CrB2O6 (Ibam) by HSE06 → computed band gap 2.74 eV
2H-MoSeS (P63mc) by GW (G0W0 from r2SCAN) → computed band gap 1.29 eV [experiment: MoSeS (P3m1): optical gap = 1.68 eV (film, 1 layer, photoluminescence)]
NpSbS (P4/nmm) by HSE06 → computed band gap 0.00 eV
KNaNpBr6 (P-31c) by HSE06 → computed band gap 3.08 eV
SrScAsO (Pmc2_1) by r2SCAN → computed band gap 1.74 eV
huntite-type TbCr3(BO3)4 by r2SCAN+U (remark: 4f levels left out) → computed band gap 3.21 eV
TiFeCo2 (P4/mmm) by HSE06 → computed band gap 0.00 eV
CsAuPuS3 (Cmcm) by HSE06 → computed band gap 1.22 eV